Simulation summary

Calculations on BiYTe<sub>3</sub> in P3m1, #156 with HSE06 yield a calculated band gap E<sub>g</sub> of 1.38 eV.

Calculations on Ga<sub>3</sub>RuGd in Pm-3m, #221 with r2SCAN yield a calculated band gap E<sub>g</sub> of 0.00 eV.

With r2SCAN+rVV10, we obtain for Pt<sub>2</sub>SeBr<sub>2</sub> in I4<sub>1</sub>/amd, #141 a calculated band gap E<sub>g</sub> of 1.21 eV.

With r2SCANh, we obtain for Ga<sub>2</sub>CuPN<sub>4</sub> in I-4, #82 a calculated band gap E<sub>g</sub> of 2.07 eV.

With HSE06, we obtain for PtLa<sub>2</sub>P<sub>2</sub> in P6<sub>3</sub>/mmc, #194 a calculated band gap E<sub>g</sub> of 0.00 eV.

With HSE06, we obtain for Pb<sub>2</sub>NaIO<sub>6</sub> in Fm-3m, #225 a calculated band gap E<sub>g</sub> of 4.27 eV.

Calculations on Fe<sub>3</sub>O<sub>4</sub> in C2/m, #12 with r2SCAN+U yield a calculated band gap E<sub>g</sub> of 0.87 eV.

With r2SCAN+U, we obtain for cryolite-type NiNa<sub>3</sub>F<sub>6</sub> a calculated band gap E<sub>g</sub> of 1.26 eV.

Calculations on AlLiTe<sub>2</sub> in Pna2<sub>1</sub>, #33 with HSE06 yield a calculated band gap E<sub>g</sub> of 3.12 eV.

Calculations on monoclinic KTl₂AsCl₆ in C2/m with HSE06 yield a calculated band gap E<sub>g</sub> of 3.39 eV.

Calculations on NaThAu2Ge2 in P-3m1 with r2SCAN yield a calculated band gap E<sub>g</sub> of 0.00 eV.

Calculations on Mg<sub>9</sub>La<sub>2</sub>Sb<sub>8</sub> in C2, #5 with HSE06 yield a calculated band gap E<sub>g</sub> of 0.80 eV.

With HSE06, we obtain for Sr2LuNbO6 in Fm-3m a calculated band gap E<sub>g</sub> of 4.55 eV.

Calculations on CoLa<sub>5</sub>Si<sub>2</sub> in Fmmm, #69 with r2SCAN yield a calculated band gap E<sub>g</sub> of 0.00 eV.

With HSE06, we obtain for TiCs<sub>2</sub>SiS<sub>6</sub> in P-1, #2 a calculated band gap E<sub>g</sub> of 1.29 eV.

With r2SCAN+U, we obtain for CrAl<sub>2</sub>GaO<sub>6</sub> in Cmc2<sub>1</sub>, #36 a calculated band gap E<sub>g</sub> of 3.55 eV.

With r2SCAN, we obtain for La4Mn3O12 in R-3 a calculated band gap E<sub>g</sub> of 0.75 eV.

With GW (G0W0@r2SCAN), we obtain for BeMoN2 in R3m (start: r²SCAN) a calculated band gap E<sub>g</sub> of 1.49 eV.

With GW (G0W0@r2SCAN), we obtain for kalsilite (KAlSiO4) in P63 (start: r²SCAN) a calculated band gap E<sub>g</sub> of 7.96 eV.

Calculations on KTlAg2S2 in P4/nmm with HSE06 yield a calculated band gap E<sub>g</sub> of 1.23 eV.

Calculations on Cs3Bi in Fm-3m (start: HSE06) with GW (G0W0@HSE06) yield a calculated band gap E<sub>g</sub> of 1.42 eV. Experimentally, it has a band gap of 0.55 eV (β).

Calculations on WVNaO<sub>6</sub> in P-1, #2 with HSE06 yield a calculated band gap E<sub>g</sub> of 4.37 eV.

Calculations on MoZnO<sub>4</sub> in P-43m, #215 with HSE06 yield a calculated band gap E<sub>g</sub> of 5.20 eV. In the lab, MoZnO4 (P2/c) shows an optical gap of 3.17 eV (at an unstated temperature, by optical absorption, on a powder of microcrystals).

Calculations on TiMnNaBr<sub>6</sub> in P312, #149 with r2SCAN+U+rVV10 yield a calculated band gap E<sub>g</sub> of 1.62 eV.